DFT results

[HSE06 hybrid DFT] (010)-oriented monoclinic Zr₂S₃ surface (space group C2/m), 5.4 Å thick film: calculated Eg = 0.00 eV
[LAK] monoclinic SrAsO₃ (space group C2/m) (remark: doubtful): harmonic mean of the directional hole effective masses = 0.663 m_0
[HSE06 hybrid DFT] rhombohedral ScBiO₃ (space group R-3): calculated maximum bandgap in the neighbourhood of the Fermi energy = 3.370 eV, calculated energy gap between occupied and unoccupied states = 3.370 eV
[rev-vdW-DF2] cubic SnHg₃S₄ (space group P-43m): volume per atom = 28.1 Å3/atom
[r2SCAN meta-GGA] (100)-oriented orthorhombic MgPb₂SSe₂ surface (space group Imm2), 8.1 Å thick film: electron affinity = 3.11 eV
[MACE-MPA-0 (machine-learned potential)] hexagonal CaPt₄Ga₆ (space group P-6m2), Ag substituting for Pt (Ag_Pt) (10-fold site), 1/12 substitution: ΔE_sub = 1.57 eV
[r2SCAN meta-GGA] tetragonal MgPt₅P (space group P4/mmm), Se substituting for P (Se_P), 1/4 substitution: density of electronic states g(E) within roughly 0.4 eV on either side of the Fermi level = 0.353 states/eV per atom
[HSE06 hybrid DFT] SrMg₂I₆, Br substituting for I (Br_I) (next to 2 Mg and 1 Sr) in a sheet, 1/18 substitution: ionization potential = 7.19 eV
[revM06] spinel ZnGa₂O₄ (space group Fd-3m): calculated maximum bandgap in the neighbourhood of the Fermi energy = 6.570 eV, calculated energy gap between occupied and unoccupied states = 6.570 eV
[MACE-MPA-0 (machine-learned potential)] tetragonal Ru₈GeSi₇ (space group P4/mmm), neutral Si vacancy (V_Si) (site 1 of 5), vs. pure elements, 32 atoms/cell: E_form = 1.55 eV
[BLYP+D3(BJ)] monoclinic GaAl₂Te₃ (space group C2/m), Si substituting for Al (Si_Al) (next to 1 Al and 3 Te), 1/12 substitution (remark: doubtful: it includes the strain energy of another functional's geometry): ΔE_sub = 1.97 eV
[DFT (PBEsol)] trigonal SrMgAu₂Ga₂ (space group P-3m1): density of electronic states g(E) within roughly 0.2 eV on either side of the Fermi level = 0.361 states/eV per atom, Voigt–Reuss–Hill shear modulus = 31.96 GPa, modulus of elasticity (Hill average) = 83.15 GPa, C11 = 149.2 GPa, C12 = 73.64 GPa, C13 = 32.33 GPa
[DFT-LDA] (001)-oriented monoclinic Pd₈AuSn₂ surface (space group C2/m), 12.1 Å thick film: density of electronic states g(E) within roughly 0.2 eV on either side of the Fermi level = 0.609 states/eV per atom
[r2SCAN meta-GGA] SrAuAs (space group I41md), (110) surface, 6.2 Å film: electron affinity = 3.04 eV
[DFT (PBEsol)] RbICl (space group P-1), (100) surface, 13.7 Å film: calculated Eg = 1.93 eV
[r2SCAN+D4] antifluorite Li₂O, Cd substituting for Li (Cd_Li), 1/32 substitution: calculated maximum bandgap in the neighbourhood of the Fermi energy = 3.543 eV, calculated energy gap between occupied and unoccupied states = 0.601 eV; vs measured: undoped Li2O (Fm-3m): optical gap 6.6 eV (optical absorption)
[mTASK] Ga2Te5 (space group I4/m): calculated Eg = 1.75 eV; vs measured: Ga2Te5 (I4/m): smallest direct gap 1.36 eV (film, optical absorption corrected for scattering)
[DFT (PBEsol)] (001)-oriented orthorhombic Mn₃P surface (space group Cmcm), 6.9 Å thick film (remark: not the ground state; doubtful): electron work function = 4.46 eV
[DFT (PBEsol)] hexagonal Zr₆ZnSb₂ (space group P-62m): density of electronic states g(E) within roughly 0.4 eV on either side of the Fermi level = 0.755 states/eV per atom
[r2SCAN+D4] (100)-oriented tetragonal BaGaAlTe₄ surface (space group P4/nbm), 16.8 Å thick film: calculated Eg = 1.64 eV
[HSE06 hybrid DFT] tetragonal MgCd₂HgS₄ (space group I-42m), Br substituting for S (Br_S), 1/16 substitution: calculated maximum bandgap in the neighbourhood of the Fermi energy = 2.021 eV, calculated energy gap between occupied and unoccupied states = 0.000 eV
[r2SCAN meta-GGA] trigonal Ta₂Mo (space group P-3m1), neutral interstitial C atom (Cᵢ), periodic cell with 36 atoms: density of electronic states g(E) within roughly 0.4 eV on either side of the Fermi level = 0.834 states/eV per atom
[DFT (PBEsol)] WFeIr6 (space group P4/mmm), Au substituting for Ir (site 2 of 2), 1 in 24: density of electronic states g(E) within roughly 0.4 eV on either side of the Fermi level = 0.692 states/eV per atom, M_tot per cell = 0.000 μ_B, maximum site-projected spin moment = 2.996 μ_B
[r2SCAN+D3(BJ)] La3AgSnS7 (space group P63), Se substituting for S (site 2 of 3), 1 in 14: calculated maximum bandgap in the neighbourhood of the Fermi energy = 2.324 eV, calculated energy gap between occupied and unoccupied states = 2.324 eV
[r2SCAN meta-GGA] orthorhombic Rh₃Cu₃Ag (space group Cmcm): density of electronic states g(E) within roughly 0.4 eV on either side of the Fermi level = 0.927 states/eV per atom, enthalpy of mixing ΔH_mix from the I4/mmm end members Rh₃Cu₄ and Rh₃Ag₄ = 34.32 meV per atom
[DFT (PBEsol)] PbSn2Se2Te (space group P3m1), (11-20) surface, 6.5 Å film: calculated Eg = 0.29 eV
[PET-OMat-S (machine-learned potential)] (001)-oriented orthorhombic MoPt₆Ni₅ surface (space group Immm), 5.7 Å thick film: surface energy = 2.07 J m⁻²
[HISS] monoclinic Sc₆PAs₅ (space group C2/m): density of electronic states g(E) within roughly 0.4 eV on either side of the Fermi level = 0.065 states/eV per atom
[MACE-MPA-0 (machine-learned potential)] monoclinic Y₄Ni₄Ga (space group C2/m): volume per atom = 19.6 Å3/atom
[r2SCAN meta-GGA] Sr2AuZn3 (space group Fmmm), neutral Zn vacancy (site 2 of 2), 36-atom cell, from the pure elements: E_form = 0.75 eV
[optB88-vdW] antifluorite Mg2Ge (space group Fm-3m), Ta substituting for Mg, 1 in 32 (remark: doubtful: the moment doesn't fit the electron count, so bands are partly filled on this k-mesh): M_tot per cell = 1.308 μ_B, maximum site-projected spin moment = 0.502 μ_B
[MACE-MPA-0 (machine-learned potential)] tetragonal Ca₂ScPd₄Ge₃ (space group P-4m2): Voigt–Reuss–Hill shear modulus = 22.73 GPa, modulus of elasticity (Hill average) = 62.15 GPa, C11 = 97.75 GPa, C12 = 56.04 GPa, C13 = 72.37 GPa, C33 = 115.8 GPa